DFT results

Crystal & Symmetry & System & Functional & Remark & Result & measured \\
\hline
NiK2F5 & C2/m, #12 & - & PBE+U & - & maximum local spin moment 2.300 Bohr magnetons & - \\
MnNi9Ga2 & P4/mmm & - & PBE & - & maximum local spin moment 3.060 Bohr magnetons & - \\
VRbCl3 & P63/mmc, #194 & - & LDA (VWN) & - & maximum local spin moment 2.063 Bohr magnetons & ordered moment = 2.31 μB (for V, extrapolated to 0 K, by neutron scattering) \\
Cs2MnS2 & Ibam & +1.5% uniaxial strain along [001] & PBEsol & - & maximum local spin moment 4.163 Bohr magnetons; E_strained − E_unstrained 0.913 meV/atom; stress along the uniaxial loading direction (positive for tension) 0.650 GPa & - \\
NiRhCo2P2 & P-62m, #189 & - & PBE & - & maximum local spin moment 0.453 Bohr magnetons & - \\
MnLi6Cl8 & Fm-3m, #225 & - & PBE+U & - & maximum local spin moment 4.638 Bohr magnetons & - \\
V2ZrHf2O10 & R3m, #160 & - & PBEsol & - & maximum local spin moment 1.099 Bohr magnetons & - \\
MnCoSn2O6 & R3 & - & PBE & not the ground state & maximum local spin moment 4.407 Bohr magnetons & - \\